First-principles data

AsCuS (P-3m1) by r2SCAN (remark: without LO-TO splitting) → highest phonon wavenumber at q = 0 (without LO–TO splitting) 364 cm⁻¹
TeZr2 (P-3m1) by SevenNet-l3i5 (machine-learned potential) (remark: without LO-TO splitting) → highest phonon wavenumber at q = 0 (without LO–TO splitting) 209 cm⁻¹
AgGaPdPt (P4mm) by PET-OMat-S (machine-learned potential) (remark: without LO-TO splitting) → highest phonon wavenumber at q = 0 (without LO–TO splitting) 215 cm⁻¹
Nb (niobium metal) (Fddd), ε_biax = +1.5% in the (010) plane by optB88-vdW (remark: without LO-TO splitting) → highest phonon wavenumber at q = 0 (without LO–TO splitting) 213 cm⁻¹
Zr2Pt2SnSi (R3m) by PET-OMat-S (machine-learned potential) (remark: without LO-TO splitting) → highest phonon wavenumber at q = 0 (without LO–TO splitting) 275 cm⁻¹
In2Ga2AsSbP2 (Pm), at 1 GPa by PBEsol (remark: without LO-TO splitting) → highest phonon wavenumber at q = 0 (without LO–TO splitting) 361 cm⁻¹
Ni2AgZn (P4/mmm) by LDA (remark: without LO-TO splitting) → highest phonon wavenumber at q = 0 (without LO–TO splitting) 271 cm⁻¹
PdAu2Sn4 (R-3m), +3% uniaxial strain along [0001] by PET-MAD-S 1.6 (machine-learned potential) (remark: without LO-TO splitting) → highest phonon wavenumber at q = 0 (without LO–TO splitting) 162 cm⁻¹
MoN3NbZr (P-3m1) by SevenNet-l3i5 (machine-learned potential) (remark: without LO-TO splitting) → highest phonon wavenumber at q = 0 (without LO–TO splitting) 748 cm⁻¹
Al4In2N3Sb3 (P3m1) by PBEsol (remark: without LO-TO splitting) → highest phonon wavenumber at q = 0 (without LO–TO splitting) 681 cm⁻¹
ordered BeS0.5Se0.5 (P-4m2), at a pressure of 3 GPa by PET-OMat-S+D3(BJ) (machine-learned potential) (remark: without LO-TO splitting) → highest phonon wavenumber at q = 0 (without LO–TO splitting) 661 cm⁻¹
Ga2Se2Te (I4_1md), +1% axial strain along [001] at fixed cross-section by r2SCAN (remark: without LO-TO splitting) → highest phonon wavenumber at q = 0 (without LO–TO splitting) 284 cm⁻¹
PdRuF6 (R-3), -0.5% biaxial strain in the (0001) plane by PBEsol (remark: without LO-TO splitting) → highest phonon wavenumber at q = 0 (without LO–TO splitting) 556 cm⁻¹
LuCuO2 (P63/mmc), -1.5% biaxial strain in the (10-10) plane, other dimensions held by PBEsol (remark: without LO-TO splitting) → highest phonon wavenumber at q = 0 (without LO–TO splitting) 777 cm⁻¹
Ag2CaIn (Fm-3m), at a pressure of 1.5 GPa by PET-MAD-S 1.6 (machine-learned potential) (remark: without LO-TO splitting) → highest phonon wavenumber at q = 0 (without LO–TO splitting) 206 cm⁻¹
2H-WSe2 (P63/mmc), +0.75% biaxial strain in the (0001) plane by rev-vdW-DF2 (remark: without LO-TO splitting) → highest phonon wavenumber at q = 0 (without LO–TO splitting) 298 cm⁻¹; vs measured: unstrained WSe2 (P63/mmc): highest zone-centre phonon = 310 cm⁻¹ (resonant Raman scattering)
LaN2Sc (P3m1) by PBEsol (remark: without LO-TO splitting) → highest phonon wavenumber at q = 0 (without LO–TO splitting) 544 cm⁻¹
CdLa3O (Pm-3m), +2% uniaxial strain parallel to [110] by PET-MAD-S 1.6 (machine-learned potential) (remark: without LO-TO splitting) → highest phonon wavenumber at q = 0 (without LO–TO splitting) 323 cm⁻¹
AlAsHNa (P6_3mc), at a pressure of 12 GPa by PET-MAD-S 1.6 (machine-learned potential) (remark: without LO-TO splitting) → highest phonon wavenumber at q = 0 (without LO–TO splitting) 1844 cm⁻¹
ordered Hf0.5Ti0.5Ru (Fm-3m), ε_biax = +1.2% in the (001) plane by SevenNet-0 (machine-learned potential) (remark: without LO-TO splitting) → highest phonon wavenumber at q = 0 (without LO–TO splitting) 172 cm⁻¹
ordered Cd0.75Zn0.25S0.75Te0.25 (Pm), ε_biax = -1% in the (010) plane by HSE06 (remark: without LO-TO splitting) → highest phonon wavenumber at q = 0 (without LO–TO splitting) 300 cm⁻¹
AuLa3S6 (P-1), ε_biax = -1.2% in the (001) plane by PBEsol (remark: without LO-TO splitting) → highest phonon wavenumber at q = 0 (without LO–TO splitting) 347 cm⁻¹
AuCs2GaH6 (Cm) by PET-OMat-S (machine-learned potential) (remark: doubtful: it relaxed to a cell whose proportions differ from the given one's by over 8%; without LO-TO splitting) → highest phonon wavenumber at q = 0 (without LO–TO splitting) 2022 cm⁻¹
MnGaSi (I4/mmm), -1% biaxial strain in the (001) plane by PBEsol (remark: without LO-TO splitting) → highest phonon wavenumber at q = 0 (without LO–TO splitting) 468 cm⁻¹